Q: What does DFT-r2SCAN give for monoclinic LiNbO3 (C2/m)?
A: The volume is 12.3 A^3/atom.
Experiment gives LiNbO3 (R3c) a volume of 10.63 Å³/atom (293 K, diffraction).

Task: estimate the DFT-PBE result for AgAuF8 (C2/c).
Answer: volume 16.3 A^3/atom